Calculated properties

Zn4SeS3 (Pmn21); r2SCAN meta-GGA; calculated Eg: 2.53 eV
geikielite (magnesium metatitanate); HSE06 hybrid DFT; calculated Eg: 5.32 eV; vs lab value: band gap 3.7 eV (geikielite)
Li2O3Pd (C2/m); r2SCAN meta-GGA; calculated Eg: 1.85 eV; vs lab value: band gap 2.29 eV (UV-vis diffuse reflectance)
zinc selenite (Pnma); HSE06 hybrid DFT; calculated Eg: 5.18 eV
O8Sr3Ta2 (C2/c); HSE06 hybrid DFT; calculated Eg: 5.67 eV
LuMoO4 (P-1); DD-r2SCANH with spin-orbit coupling; calculated Eg: 2.37 eV
AlGeSe (R-3m); DD-RSH-CAM with spin-orbit coupling; calculated Eg: 1.47 eV
InSe2 (P2_1/c); HSE06 hybrid DFT; calculated Eg: 1.10 eV
Sn2Te5 (C2/m); HSE06 hybrid DFT; calculated Eg: 0.77 eV
TbAlH6 (R-3m); r2SCAN meta-GGA (remark: 4f levels left out); calculated Eg: 2.61 eV
Rb2TiSi3O9 (P63/m); HSE06 hybrid DFT; calculated Eg: 5.10 eV
AsPSr3 (P2_1/c); G0W0 with spin-orbit coupling; calculated Eg: 1.37 eV